First-principles data

Calculations on monoclinic Cs$_4$LiAgV$_2$O$_8$ (Cm) (+1.5% uniaxial strain along [100]) with MACE-MPA-0 (machine-learned potential) yield an average volume per atom of 21.3 Å³/atom.

With PET-OMat-S (machine-learned potential), we obtain for orthorhombic GeSiO$_4$ (Ima2) (at 1.5 GPa) an average volume per atom of 16.8 Å³/atom.

Calculations on monoclinic hafnium titanate (C2/m) (+1.5% uniaxial strain along [010]) with DFT-PBE yield an average volume per atom of 13.0 Å³/atom.

In experiments on S (Fddd), the volume is 25.78 Å³/atom (diffraction). Calculations on trigonal elemental sulfur (P3$_1$21) with DFT (r2SCAN) yield an average volume per atom of 27.0 Å³/atom.

With DFT-PBEsol, we obtain for orthorhombic NbCr$_2$Si$_6$ (C222) (-2% biaxial strain in the (001) plane) an average volume per atom of 12.3 Å³/atom.

Experimentally, TiSe2 (P-3m1) has a volume of 21.60 Å³/atom (diffraction). With PBE+D3(BJ), we obtain for 1T-titanium(IV) selenide (P-3m1) an average volume per atom of 20.5 Å³/atom.

Calculations on MgAu2Al (P63/mmc) (-3% uniaxial strain along [0001]) with MACE-MPA-0 (machine-learned potential) yield an average volume per atom of 18.0 Å³/atom.

With PET-OMAD-S (machine-learned potential), we obtain for trigonal MgZn$_3$O$_4$ (P3m1) (+2.4% biaxial strain in the (0001) plane) an average volume per atom of 12.1 Å³/atom.